Calculated properties

compound	space group	case	method	remark	result	observed
GeWO5	No. 25	fixed SnWO5 cell	GGA-PBE	doubtful	density of states within about 0.4 eV of the Fermi level 0.130 states/eV per atom	-
AgBr	No. 225	-	PET-OMat-S (machine-learned potential)	without LO-TO splitting	highest zone-center phonon 70 cm⁻¹	highest zone-centre phonon 85 cm⁻¹ (25 K, far-infrared reflection)
MoPt	No. 187	-	GGA-PBEsol	-	density of states within about 0.2 eV of the Fermi level 0.751 states/eV per atom; mean Fermi velocity 5.702 10⁵ m/s	-
VRu2IrO8	No. 35	-	GGA-PBE	-	density of states within about 0.4 eV of the Fermi level 0.503 states/eV per atom	-
GeSc2Se2Te2	No. 119	-	GGA-PBEsol	-	formation energy -0.99 eV per atom	-
RePdAgIn	F-43m	on the lattice of MnPdAgIn	GGA-PBEsol	-	magnetic moment 0.52 μB per atom	-
BAlN2	No. 115	(001) in-plane biaxial strain of -0.5%	HSE06@PBE	-	calculated band gap 4.48 eV	-
Pb5SSe2Te2	No. 44	-	DFT-LDA	-	formation energy -0.44 eV per atom	-
WSeTe	No. 164	-	PBE+D3(BJ)	-	volume 22.0 Å³ per atom	-
TaSnS4	P2/m	-	PBE+D3(BJ)	-	density of states at the Fermi level 0.487 states/eV per atom	-
Mn2Fe5Pt	No. 38	-	GGA-PBEsol	-	magnetic moment 1.95 μB per atom	-
Au3Ag3In2	No. 25	-	PET-MAD-S 1.6 (machine-learned potential)	-	lowest optical phonon at the zone centre (negative if imaginary) 43.91 cm⁻¹	-